First-principles data

HSE06 predicts that monoclinic ordered Sn0.25Si0.75O2 (#5) has a computed minimum vertical band gap of 5.412 eV. HSE06@PBE predicts that rhombohedral Ca2F3Cl (#160) has a computed minimum vertical band gap of 7.533 eV. PBE+D3(BJ) predicts that InGaZnO4 (R3m) has a computed minimum vertical band gap of 1.353 eV. Measurements on InGaZnO4 (R-3m) find a band gap of 3.27 eV (powder, optical gap). r2SCAN gives rhombohedral ordered AlP0.5As0.5 (#160) (+1.5% biaxial strain in the (11-20) plane) a computed minimum vertical band gap of 2.491 eV. HSE06 predicts that hexagonal ordered AlSe0.5S0.5 (#187) (-2.25% biaxial strain in the (0001) plane, other dimensions held) has a computed minimum vertical band gap of 3.055 eV. r2SCAN gives a sheet of PbSe a computed minimum vertical band gap of 1.575 eV. PBE0@PBE gives monoclinic ordered Al0.25Ga0.75N (#8) (+4.5% shear strain between [001] and [010]) a computed minimum vertical band gap of 4.437 eV. In the lab, Al0.25Ga0.75N (alloy, P63mc) shows a band gap of 3.95 eV (film, 106 nm, 300 K, spectroscopic ellipsometry). HSE06@PBE predicts that ZnHgSSe (P3m1) (at 1.5 GPa) has a computed minimum vertical band gap of 1.252 eV. PBEsol gives AuCu5I6 (P3m1) (-1% biaxial strain in the (11-20) plane) a computed minimum vertical band gap of 0.787 eV. PBE0 predicts that orthorhombic CaPbPI (#25) (remark: doubtful: the step to a band edge, which was taken from another method's bands, may not hold here) has a computed minimum vertical band gap of 2.337 eV. PBE0@PBE predicts that monoclinic ordered Sn0.75Ge0.25O2 (#12) (-0.8% uniaxial strain along [010]) has a computed minimum vertical band gap of 3.487 eV. HSE06 predicts that spinel ZnGa2O4 (Fd-3m) has a computed minimum vertical band gap of 4.532 eV. GW (G0W0 from PBE) gives trigonal InGa3SeS3 (#156) a computed minimum vertical band gap of 2.014 eV. GFN1-xTB (tight binding) predicts that orthorhombic ordered W0.5Mo0.5Se2 (#51) (+1% biaxial strain in the (001) plane) has a computed minimum vertical band gap of 1.434 eV. In the lab, unstrained W0.5Mo0.5Se2 (alloy, P63/mmc) shows a smallest direct gap of 1.6 eV (80 K, reflectance). GW (G0W0 from LDA) predicts that trigonal MoSSe (#164) (+4.5% uniaxial strain along [0001], other dimensions held) (remark: doubtful) has a computed minimum vertical band gap of 1.053 eV. PBEsol predicts that a 2D sheet of WS2 has a computed minimum vertical band gap of 1.942 eV.